Calculated properties

tetragonal Bi2O2S (I4/mmm) was studied in WC, where its V/N equals 17.9 Å³ per atom.

Within DFT-PBE, tetragonal LaRh2As2 (P4/nmm) (under biaxial strain of -0.75% in the (001) plane) is found to have a V/N of 18.8 Å³ per atom.

wurtzite GaP was studied in GFN1-xTB (tight binding), where its V/N equals 22.5 Å³ per atom. Experimentally, GaP (F-43m) has a volume of 20.24 Å³/atom (diffraction).

cubic Ge3N4 (I-43d) was studied in MACE-MPA-0 (machine-learned potential), where its V/N equals 11.8 Å³ per atom.

Within DFT-PBE, In2PAs (R3m) (+2.4% biaxial strain in the (11-20) plane) is found to have a V/N of 28.9 Å³ per atom.

Within PET-OMat-S (machine-learned potential), Hf2Zr2CN3 (R3m) is found to have a V/N of 12.1 Å³ per atom.

tetragonal CsSn2PCl6 (P4/mmm) was studied in DFT-PBE, where its V/N equals 33.7 Å³ per atom.

Within PET-OMat-S (machine-learned potential), monoclinic CoAuAs2S2 (P21) is found to have a V/N of 17.2 Å³ per atom.

hexagonal ZnS (P63mc) (under biaxial strain of -2% in the (0001) plane) was studied in Stillinger-Weber (force field), where its V/N equals 19.4 Å³ per atom. In the lab, unstrained ZnS (16-layer polytype, P63mc) shows a volume of 19.78 Å³/atom (diffraction).

SnPb3O4 (I4mm) (-2.4% biaxial strain in the (001) plane) was studied in rev-vdW-DF2, where its V/N equals 19.5 Å³ per atom.

WC-type CrC was studied in DFT-PBE, where its V/N equals 8.3 Å³ per atom.

Within WC, tetragonal Rb2FBr (P4/mbm) ([100] axis strained uniaxially by +0.5%) is found to have a V/N of 29.6 Å³ per atom.

Within DFT-PBEsol, trigonal TiSi2C3 (P3m1) (under biaxial strain of -2.25% in the (0001) plane) is found to have a V/N of 10.8 Å³ per atom.

Within GFN1-xTB (tight binding), Ge2SiC (R3m) (at 9 GPa) is found to have a V/N of 15.5 Å³ per atom.

Within MACE-MPA-0 (machine-learned potential), BaSi2 (P6/mmm) (-0.5% uniaxial strain along [1-100]) is found to have a V/N of 25.6 Å³ per atom. Experimentally, unstrained BaSi2 (P6/mmm) has a volume of 26.87 Å³/atom (diffraction).

orthorhombic GeSiO4 (P21212) (pressurized to 4 GPa) was studied in rigid-ion Morse (force field), where its V/N equals 8.7 Å³ per atom.